[HSEsol] InAlGaAs₂Sb in P1: calculated band gap = 1.19 eV
[HSE12s] chromium aluminium carbide in R-3m: calculated band gap = 0.00 eV [measured: Cr2AlC (MAX phase, P63/mmc): band gap 0 eV (a metal, no gap)]
[mBEEF] Pb4O2SBr2 in C2/m, (010) surface, 8.1 Å film: calculated band gap = 2.40 eV
[HISS] titanium(II) telluride in P4/nmm, ultrathin sheet, 4L: calculated band gap = 0.00 eV
[HSE06+D3(BJ)] ordered Hf₀.₄Zr₀.₆S₀.₂Se₁.₈ in Cm: calculated band gap = 1.04 eV
[r2SCAN meta-GGA] Ag8Sn in I4/mmm, (001) surface, 6.1 Å film: calculated band gap = 0.00 eV
[HSE06 hybrid DFT] ordered LaSe₀.₈S₀.₂ in I4/mmm, (1 0 0) slab, 6.3-Å-thick slab: calculated band gap = 0.00 eV
[HSE06 hybrid DFT] Ca2MgIn6, (10-10) film, about 11 Å thick (on the ordered crystal's own axes): calculated band gap = 0.00 eV
[TASK] Cs2Ga2As2O, (110) film, about 8 Å thick (on the ordered crystal's own axes), with Tl for the outermost Cs: calculated band gap = 2.25 eV
[HSEsol] Ba₃Mg₄La in P4/mmm, (1 1 0) slab, 5.9-Å-thick slab: calculated band gap = 0.00 eV
[HSE06 hybrid DFT] BaSrSeTe in R3m, (11-20) surface, 11.6 Å film: calculated band gap = 2.28 eV
[HISS] zircon scandium orthovanadate, (1 1 0) slab, 7.2-Å-thick slab: calculated band gap = 4.73 eV [measured: bulk ScVO4 (I41/amd): optical gap 3.49 eV (77 K, lowest band of the luminescence excitation spectrum)]